Simulation summary

Experimentally, CdTiO3 (Pna21) has a volume of 11.03 Å³/atom (diffraction). When CdTiO3 (R3c) is calculated with PET-OMat-S (machine-learned potential), the volume is 11.8 Å³/atom.
We ran GGA-PBEsol on Ga2AlAs3 (Imm2) and found that its shear modulus (Hill average) is 41.73 GPa and its Young's modulus (Hill average) is 104.6 GPa.